{"compound": "L10 PdPt", "system": "biaxial ε_∥ = -0.5%, (001) plane", "method": "rVV10", "average DOS within approximately ±0.2 eV of the Fermi level [states/eV per atom]": 1.987, "strain-induced change in total energy [meV atom⁻¹]": 0.502, "mean in-plane stress (negative in compression) [GPa]": -0.901}
{"compound": "NaBe2Ge2", "space_group": "P4/nmm", "system": "on the lattice of CaBe2Ge2", "method": "DFT-r2SCAN", "average DOS within approximately ±0.2 eV of the Fermi level [states/eV per atom]": 0.270}
{"compound": "ordered PbSn₀.₅Ge₀.₅", "space_group": "P-4m2", "method": "DFT-PBEsol", "average DOS within approximately ±0.2 eV of the Fermi level [states/eV per atom]": 0.203, "⟨v_F⟩ [10⁵ m/s]": 6.899, "polycrystalline shear modulus in the Voigt-Reuss-Hill approximation [GPa]": 16.01, "VRH Young's modulus [GPa]": 42.10, "elastic stiffness coefficient c11 [GPa]": 62.36, "elastic stiffness coefficient c12 [GPa]": 20.67}
{"compound": "MoNbSe₄", "space_group": "Cm", "method": "r2SCAN+D3(BJ)", "average DOS within approximately ±0.2 eV of the Fermi level [states/eV per atom]": 0.541}
{"compound": "NbTi₅", "space_group": "Pmmm", "method": "optB88-vdW", "remark": "doubtful: it relaxed to a cell whose proportions differ from the given one's by over 8%", "average DOS within approximately ±0.2 eV of the Fermi level [states/eV per atom]": 1.865}
{"compound": "TaNbCN", "space_group": "P4/mmm", "system": "+2.4% biaxial strain in the (001) plane, other dimensions held", "method": "DFT (LDA)", "average DOS within approximately ±0.2 eV of the Fermi level [states/eV per atom]": 0.426, "⟨v_F⟩ [10⁵ m/s]": 8.357}
{"compound": "MoHfS₃", "space_group": "P2₁/m", "method": "DFT (LDA)", "average DOS within approximately ±0.2 eV of the Fermi level [states/eV per atom]": 0.277}
{"compound": "CoCu", "space_group": "P-6m2", "method": "DFT-r2SCAN", "average DOS within approximately ±0.2 eV of the Fermi level [states/eV per atom]": 0.588, "⟨v_F⟩ [10⁵ m/s]": 4.852, "DOS spin polarization near E_F [%]": -54.35, "largest local magnetic moment (spin contribution) [μ_B]": 1.976}
{"compound": "IrRe₃", "space_group": "I4/mmm", "system": "biaxial ε_∥ = +1%, (001) plane", "method": "DFT-PBEsol", "average DOS within approximately ±0.2 eV of the Fermi level [states/eV per atom]": 0.765, "⟨v_F⟩ [10⁵ m/s]": 5.602, "strain-induced change in total energy [meV atom⁻¹]": 6.102, "mean in-plane stress (negative in compression) [GPa]": 6.521}
{"compound": "Li2AuSn", "space_group": "F-43m", "system": "+1.2% biaxial strain in the (111) plane", "method": "PBEsol+D3(BJ)", "average DOS within approximately ±0.2 eV of the Fermi level [states/eV per atom]": 0.258, "⟨v_F⟩ [10⁵ m/s]": 10.35}
{"compound": "MoTiGe₂Si₂", "space_group": "C2", "system": "biaxially strained by +2.4% in the (100) plane, cell otherwise fixed", "method": "DFT-PBEsol", "average DOS within approximately ±0.2 eV of the Fermi level [states/eV per atom]": 0.461, "strain-induced change in total energy [meV atom⁻¹]": 18.46, "mean in-plane stress (negative in compression) [GPa]": 8.443}
{"compound": "CoPtGeSi", "space_group": "P4mm", "method": "DFT-PBEsol", "average DOS within approximately ±0.2 eV of the Fermi level [states/eV per atom]": 0.671, "⟨v_F⟩ [10⁵ m/s]": 2.860}
{"compound": "InAuSe₂", "space_group": "P3m1", "method": "DFT-PBE", "average DOS within approximately ±0.2 eV of the Fermi level [states/eV per atom]": 0.201, "⟨v_F⟩ [10⁵ m/s]": 3.572}
{"compound": "Ga2PSb", "space_group": "P4/mmm", "system": "on the lattice of In2PSb", "method": "DFT-PBEsol", "average DOS within approximately ±0.2 eV of the Fermi level [states/eV per atom]": 0.669, "⟨v_F⟩ [10⁵ m/s]": 7.155}
{"compound": "lead (Pb)", "space_group": "Fm-3m", "system": "at 3 GPa", "measured": "Pb (Fm-3m) at ambient pressure: plasma energy = 7.36 eV (from a Drude fit to permittivity)", "method": "WC", "average DOS within approximately ±0.2 eV of the Fermi level [states/eV per atom]": 0.471, "⟨v_F⟩ [10⁵ m/s]": 14.86, "unscreened plasma energy averaged over polarisation directions [eV]": 9.936, "orientation-averaged ρλ product [10⁻¹⁶ Ω m²]": 7.590}
{"compound": "In₃Cu₃Ag₄", "space_group": "Amm2", "system": "at 20 GPa", "method": "r2SCAN+D4", "average DOS within approximately ±0.2 eV of the Fermi level [states/eV per atom]": 0.233}
{"compound": "ordered Zr₀.₅Ti₀.₅Se₂", "space_group": "P2/m", "method": "PBE+D3(BJ)", "average DOS within approximately ±0.2 eV of the Fermi level [states/eV per atom]": 0.214}
{"compound": "platinum ditelluride (PtTe₂)", "space_group": "P-3m1", "method": "r2SCAN+rVV10", "average DOS within approximately ±0.2 eV of the Fermi level [states/eV per atom]": 0.391, "⟨v_F⟩ [10⁵ m/s]": 5.524}
{"compound": "GeSi₂C₂", "space_group": "R3m", "system": "biaxial ε_∥ = -0.8%, (0001) plane", "method": "GFN1-xTB (tight binding)", "average DOS within approximately ±0.2 eV of the Fermi level [states/eV per atom]": 0.146}
{"compound": "HfZr2CrN4", "space_group": "C2/m", "method": "DFT-r2SCAN", "average DOS within approximately ±0.2 eV of the Fermi level [states/eV per atom]": 0.328, "DOS spin polarization near E_F [%]": 8.31, "largest local magnetic moment (spin contribution) [μ_B]": 2.582}
{"compound": "GeTi3C3Sn", "space_group": "Pmmm", "method": "DFT-PBEsol", "average DOS within approximately ±0.2 eV of the Fermi level [states/eV per atom]": 0.271}
{"compound": "ordered CdS₀.₇₅Se₀.₂₅", "space_group": "C2/m", "system": "biaxial ε_∥ = -1.5%, (001) plane", "method": "LDA (VWN)", "average DOS within approximately ±0.2 eV of the Fermi level [states/eV per atom]": 0.107}
{"compound": "ordered Zr₀.₅Ti₀.₅N", "space_group": "P-6m2", "system": "biaxially strained by +1.5% in the (0001) plane, cell otherwise fixed", "method": "SCAN", "average DOS within approximately ±0.2 eV of the Fermi level [states/eV per atom]": 0.272, "strain-induced change in total energy [meV atom⁻¹]": 10.71, "mean in-plane stress (negative in compression) [GPa]": 9.416}
{"compound": "Ni₃PtGe₄", "space_group": "Cmmm", "system": "at 2 GPa", "method": "DFT-PBEsol", "average DOS within approximately ±0.2 eV of the Fermi level [states/eV per atom]": 0.482}
{"compound": "W3Ge2Si4", "space_group": "Cm", "system": "+2.25% biaxial strain in the (001) plane", "method": "DFT-PBE", "average DOS within approximately ±0.2 eV of the Fermi level [states/eV per atom]": 0.199, "strain-induced change in total energy [meV atom⁻¹]": 19.48, "mean in-plane stress (negative in compression) [GPa]": 9.252}
{"compound": "V2NbCN2", "space_group": "Pm", "method": "DFT-r2SCAN", "average DOS within approximately ±0.2 eV of the Fermi level [states/eV per atom]": 0.223}
{"compound": "chromium ditelluride (CrTe₂)", "system": "2D sheet, +1.6% uniaxial strain along the shortest lattice vector, other dimensions fixed", "method": "DFT-r2SCAN", "average DOS within approximately ±0.2 eV of the Fermi level [states/eV per atom]": 0.408, "DOS spin polarization near E_F [%]": 51.34, "largest local magnetic moment (spin contribution) [μ_B]": 2.997}
{"compound": "IrPtAl2", "space_group": "P4/mmm", "system": "+1% biaxial strain in the (001) plane", "method": "DFT-PBE", "average DOS within approximately ±0.2 eV of the Fermi level [states/eV per atom]": 0.258, "⟨v_F⟩ [10⁵ m/s]": 7.990, "strain-induced change in total energy [meV atom⁻¹]": 1.949, "mean in-plane stress (negative in compression) [GPa]": 1.955}
{"compound": "WTiSi₄", "space_group": "F222", "system": "biaxial ε_∥ = -1.6%, (001) plane", "method": "DFT-PBE", "average DOS within approximately ±0.2 eV of the Fermi level [states/eV per atom]": 0.320, "strain-induced change in total energy [meV atom⁻¹]": 6.811, "mean in-plane stress (negative in compression) [GPa]": -5.018}
{"compound": "MoTaS₄", "system": "2D sheet, constrained to the TaMoSe₄ lattice", "method": "DFT-PBE", "average DOS within approximately ±0.2 eV of the Fermi level [states/eV per atom]": 0.397}
{"compound": "V₂Ti", "space_group": "Fd-3m", "method": "TPSS", "average DOS within approximately ±0.2 eV of the Fermi level [states/eV per atom]": 2.641}
{"compound": "NbSeTe", "system": "2D sheet, biaxially strained in plane by +2%", "method": "DFT-PBEsol", "average DOS within approximately ±0.2 eV of the Fermi level [states/eV per atom]": 0.965, "strain-induced change in total energy [meV atom⁻¹]": 8.160, "average in-plane stress (tensile positive) [N/m]": 1.741}